Task: estimate the DFT-r2SCAN result for YGaBr6 (Fm-3m).
Answer: a-axis length 10.62 Å, density 3.541 g/cm³ and average nearest-neighbour interatomic distance 2.564 Å

Q: What does MACE-MPA-0 (machine-learned potential) give for Ni₄Ag₅ (I4/mmm)?
A: The atomic volume is 14.9 Å3/atom.

Q: What does r²SCANh give for Cs₃Na₆SbAs₂O₁₂ (I222) (shear strain of +4.5% between the [010] and [001] directions)?
A: The computed bandgap is 4.37 eV.

Q: What does TPSS give for RuCu₃Ga₅ (I-4m2)?
A: The density of states within about 0.2 eV of the Fermi energy is 0.443 states/eV per atom.

Task: estimate the DFT-PBEsol result for Pd₅Bi (Cmme).
Answer: atomic volume 16.0 Å3/atom

Q: What does MACE-MPA-0 (machine-learned potential) give for Ag₂ZnSnS₄ (P-42c) (remark: without LO-TO splitting)?
A: The ω_max(Γ) is 330 cm^-1.

Task: estimate the MACE-MPA-0 (machine-learned potential) result for Mn3Co3Ni (I4mm) (remark: not the ground state).
Answer: compression modulus 101 GPa

Task: estimate the GLLB-SC result for ordered In₀.₅Ga₀.₅P (P3m1) (+1.5% (0001) biaxial strain).
Answer: computed minimum direct band gap 0.928 eV
When unstrained In0.5Ga0.5P (alloy, F-43m) is measured, the band gap is 1.9 eV (295 K).